{"compound": "ordered Sn₀.₅Si₀.₅C", "space_group": "P3m1", "method": "MACE-MPA-0 (machine-learned potential)", "formation energy per atom [eV per atom]": 0.37}
{"compound": "LaZn₅", "space_group": "P6/mmm", "system": "-1.6% biaxial strain parallel to (0001)", "method": "PBEsol", "V/N [Å³/atom]": 17.0, "lab value": "unstrained LaZn5 (P6/mmm): volume = 18.36 Å³/atom (296 K, diffraction)"}